DFT (r2SCAN) run on calcium titanium oxide (No. 63) finished: volume per atom = 11 Å3/atom; vs measured: CaTiO3 (Pnma): volume 11.18 Å³/atom (diffraction)
DFT (r2SCAN) run on CaCr2O7 (P21) finished: strongest infrared line wavenumber = 824 cm-1, infrared intensity IIR of the strongest IR-active phonon = 1760 km/mol, total infrared intensity = 5990 km/mol, ωLO,max = 1077 cm-1
DFT (r2SCAN) run on luzonite Ga3AlAs4 (remark: signs depend on the cell's orientation) finished: linear electro-optic coefficient r41 = -1.95 pm/V
PBEsol on HSE06 bands run on zinc metagermanate ilmenite, CB electrons finished: a-axis conductivity mass at 300 K = 0.27 m₀, conductivity effective mass along the c axis at 300 K = 0.28 m₀